{"compound": "Bi15ScZr8O40", "space_group": "P1", "method": "r2SCANh", "theoretical bandgap energy [eV]": 3.17}
{"compound": "rhombohedral CaGa2Sb2O7", "space_group": "R32, #155", "method": "G0W0 with spin-orbit coupling", "theoretical bandgap energy [eV]": 5.30}
{"compound": "HfVB4", "space_group": "P6/mmm", "method": "r2SCAN", "theoretical bandgap energy [eV]": 0.00}
{"compound": "NASICON-type AgTi2(PO4)3", "method": "HSE06", "theoretical bandgap energy [eV]": 3.72}
{"compound": "cubic AlTi7N8", "space_group": "Fm-3m, #225", "method": "r2SCAN", "theoretical bandgap energy [eV]": 0.00}
{"compound": "triclinic Cd4Te6O13Cl6", "space_group": "P-1, #2", "method": "G0W0 with spin-orbit coupling", "theoretical bandgap energy [eV]": 5.15}
{"compound": "ilmenite-type KSbO3", "method": "DD-RSH-CAM with spin-orbit coupling", "theoretical bandgap energy [eV]": 6.48}
{"compound": "tetragonal KHF2", "method": "HSE06", "theoretical bandgap energy [eV]": 9.54}
{"compound": "dolomite-type SrMg(CO3)2", "method": "HSE06", "theoretical bandgap energy [eV]": 7.06}
{"compound": "beta-InSe", "space_group": "P63/mmc", "method": "HSE06", "theoretical bandgap energy [eV]": 1.27, "observed": "band gap = 1.34 eV (12 K, photoluminescence)"}
{"compound": "Bi3InS6", "space_group": "P21/m", "method": "G0W0 with spin-orbit coupling", "theoretical bandgap energy [eV]": 1.49}
{"compound": "BiInO3", "space_group": "R3c", "method": "r2SCAN+rVV10", "theoretical bandgap energy [eV]": 3.46}
{"compound": "Ag2ZnGeSeS3", "space_group": "Cm", "method": "DD-r2SCANH with spin-orbit coupling", "theoretical bandgap energy [eV]": 1.65}
{"compound": "tetragonal RuCd8Ge7P16", "space_group": "I-4, #82", "method": "r2SCANh", "theoretical bandgap energy [eV]": 0.95}
{"compound": "triclinic Pt3SiC32S16F48", "space_group": "P-1, #2", "method": "r2SCAN+D4", "theoretical bandgap energy [eV]": 0.73}
{"compound": "SnIBr", "space_group": "Pnma", "method": "HSE06", "theoretical bandgap energy [eV]": 3.05}